According to r2SCAN, a neutral nitrogen monovacancy (V<sub>N</sub>) in MnHf<sub>29</sub>N<sub>40</sub> in Cm (N-rich) has a defect formation energy of 1.61 eV. According to r2SCAN, AlHSiO<sub>4</sub> in P2/m has a volume of 7.2 Å³/atom. According to an estimate of Ce³⁺'s light (r²SCAN+U ΔSCF and a learned potential's force constants), BaSr<sub>2</sub>Ca<sub>2</sub>Si<sub>2</sub>N<sub>6</sub> in C2/c has an estimated Stokes shift of Ce³⁺ of 0.69 eV and an estimated width of each of Ce³⁺'s two emission bands at 300 K of 339 meV. According to r2SCAN, Fe<sub>4</sub>ZnC<sub>2</sub> in Pnma has a volume of 10.0 Å³/atom. At the r²SCAN+U level, Ni<sub>11</sub>V<sub>8</sub>O<sub>32</sub> in P-1 shows an energy of formation of -1.84 eV/atom. At the r2SCAN level, Hf<sub>2</sub>BO in Fd-3m shows a volume of 12.9 Å³/atom. According to r2SCAN, NiCoTe4 in P2/m has a density of 7.60 g/cm³, a cohesive energy of 3.26 eV/atom and a states at Fermi level of 0.23 per eV per atom. At the the study of doping limits (r²SCAN+rVV10, against HSE06's band edges) level, NaMg2GaTe4 in Pc shows a n-type doping limit below the conduction-band bottom of 0.84 eV, a p-type doping limit above the valence-band top of 0.97 eV and a lower doping limit of 0.84 eV. At the r2SCAN level, HoPt3 in Pm-3m shows a volume of 17.0 Å³/atom. Experiment gives it a volume of 16.71 Å³/atom (diffraction). At the r2SCAN level, Sc8As4S3 in C2/m shows a density of 4.15 g/cm³, an energy above competing phases of 39 meV/atom, a cohesive energy of 5.18 eV/atom and a states at Fermi level of 0.47 per eV per atom. At the r2SCAN level, Zn<sub>6</sub>(IO<sub>6</sub>)<sub>2</sub>(O<sub>2</sub>) in P-1 (remark: the magnetic order is undecided) shows a net moment of 0.01 μB/atom. At the HSEsol level, CaBe<sub>2</sub>N<sub>2</sub> in P2<sub>1</sub>/c shows a calculated band gap of 3.13 eV. According to r2SCAN, Y<sub>4</sub>BiSb<sub>3</sub> in R-3m has a net moment of 0.00 μB/atom. At the RPBE level, a (001)-oriented surface of Mn<sub>13</sub>Si<sub>2</sub> in P-1 (remark: on (001), next to Mn) shows a barrier to splitting adsorbed N2 in RPBE of 0.88 eV, a barrier to splitting gaseous N2 in RPBE of 0.38 eV, an energy of N2's fragments side by side in RPBE of -1.58 eV and a transition-state energy for splitting N2 in RPBE of 0.38 eV. At the r2SCAN level, the (21-30) surface of Na3IrAu2Sn3 in P-62m shows a surface energy of 0.65 J/m2. According to r2SCAN, SiTe2 in Ibam has a volume of 37.6 Å³/atom.